Simulation summary

Task: estimate the r²SCAN result for SrCa$_5$P$_3$At$_3$ (space group No. 8) (under 6 GPa pressure).
Answer: volume per atom 27.8 Å^3/atom

Task: estimate the r²SCAN result for Sr$_4$Zn (space group No. 139).
Answer: softest optical mode frequency at q = 0 (negative if unstable) 40.58 cm^-1

Task: estimate the MACE-MPA-0 (machine-learned potential) result for Sr$_2$NiZnN (space group No. 123).
Answer: volume per atom 21.6 Å^3/atom

Task: estimate the MACE-MPA-0 (machine-learned potential) result for OsInO$_4$ (space group No. 14).
Answer: K$_0$ 170 GPa

Task: estimate the PBEsol result for BaMg$_2$P$_2$ (space group No. 164) (remark: doubtful: two programs disagree under PBEsol).
Answer: lattice thermal conductivity in the c direction at 300 K 5.480 W/mK

Task: estimate the PET-OMat-S (machine-learned potential) result for Zn$_2$Al$_7$ (space group No. 162) (remark: without LO-TO splitting).
Answer: top zone-centre optical mode 277 cm^-1

Q: What does HSE06 give for Cs3Au2I (space group Immm) (-3% uniaxial strain along [001], other dimensions held)?
A: The softest optical mode frequency at q = 0 (negative if unstable) is 25.57 cm^-1.

Q: What does r²SCAN give for Cu$_3$In$_3$SiSe$_8$ (space group No. 81)?
A: The volume per atom is 24.7 Å^3/atom.

Q: What does r2SCAN+SOC give for Ta$_4$Rh (space group No. 87)?
A: The formation enthalpy is -0.25 eV per atom.

Q: What does r²SCAN give for Li$_2$Zn$_2$AsP (space group No. 8)?
A: The total (electronic + ionic) dielectric constant is 19.9.

Q: What does PET-OMAD-S (machine-learned potential) give for CuPt-ordered Ga$_2$PAs (remark: without LO-TO splitting)?
A: The top zone-centre optical mode is 347 cm^-1.

Q: What does PBEsol give for TlAlNAs (space group No. 160) (remark: without LO-TO splitting)?
A: The top zone-centre optical mode is 803 cm^-1.

Task: estimate the LAK result for ScNaSSe (space group R3m) (remark: doubtful: it includes the strain energy of another functional's geometry).
Answer: formation enthalpy -1.81 eV per atom

Task: estimate the BEEF-vdW result for NbCoSi (space group No. 216).
Answer: volume per atom 14.9 Å^3/atom

Q: What does HSE06 give for LiFeBr$_4$ (space group No. 82)?
A: The softest optical mode frequency at q = 0 (negative if unstable) is 30.25 cm^-1.

Task: estimate the r²SCAN result for Sc5FeSe6 (space group P-31m) (remark: not the ground state).
Answer: formation enthalpy -1.59 eV per atom

Q: What does r2SCAN+D3(BJ)-ATM give for stannite-type Cu$_2$HgSnS$_4$?
A: The formation enthalpy is -0.44 eV per atom.

Q: What does r²SCAN give for RbGaH$_4$ (space group No. 216)?
A: The volume per atom is 17.9 Å^3/atom.

Q: What does r²SCAN give for TiIrRhPt (space group No. 47) (uniaxially strained by +3% along [100])?
A: The softest optical mode frequency at q = 0 (negative if unstable) is 121.4 cm^-1.

Q: What does PBEsol give for Sr2Al4Te5Se3 (space group P1)?
A: The formation enthalpy is -0.97 eV per atom.

Task: estimate the r²SCAN result for WGe$_5$C$_6$ (space group No. 21).
Answer: volume per atom 12.4 Å^3/atom

Q: What does r2SCAN+SOC give for HfPt$_2$Se$_5$Te (space group No. 8)?
A: The orientationally averaged effective hole mass (harmonic average) is 0.765 mₑ.

Q: What does MACE-MPA-0 (machine-learned potential) give for Au$_2$ZnGeTe$_4$ (space group No. 121)?
A: The volume per atom is 31.3 Å^3/atom.

Q: What does PBEsol give for CsNdO$_2$ (space group No. 166) (under 2 GPa pressure)?
A: The largest local spin magnetic moment μ$_{spin}$ is 2.875 Bohr magnetons.

Q: What does PBEsol give for NbWAu2 (space group Pmmm) (on the lattice of NbWIr2) (remark: doubtful)?
A: The direction-averaged Drude plasma frequency is 6.311 eV.

Q: What does optB88-vdW give for Cd$_2$Br$_3$Cl$_3$ (space group No. 5) (under 1 GPa pressure)?
A: The volume per atom is 28.3 Å^3/atom.

Task: estimate the HSEsol result for 2H-ScCuO2 (space group P63/mmc) (at 7.5 GPa).
Answer: calculated minimum direct band gap 3.663 eV
Experiment gives ScCuO2 (3-layer polytype, R-3m) at ambient pressure an optical gap of 3.88 eV (powder, UV-vis absorption spectra).

Q: What does bond-order (force field) give for Cd$_2$TeSe (space group No. 115)?
A: The volume per atom is 30.6 Å^3/atom.

Q: What does WC give for NiGe2 (space group I4/mcm)?
A: The volume per atom is 14.3 Å^3/atom.

Q: What does SevenNet-l3i5 (machine-learned potential) give for TaNbCo$_{10}$ (space group No. 12)?
A: The volume per atom is 11.8 Å^3/atom.

Q: What does LDA give for PbSe$_2$ (space group No. 140) (remark: without LO-TO splitting)?
A: The top zone-centre optical mode is 261 cm^-1.

Task: estimate the r²SCAN result for Co$_7$Cu (space group No. 225).
Answer: net magnetization 1.62 μB/atom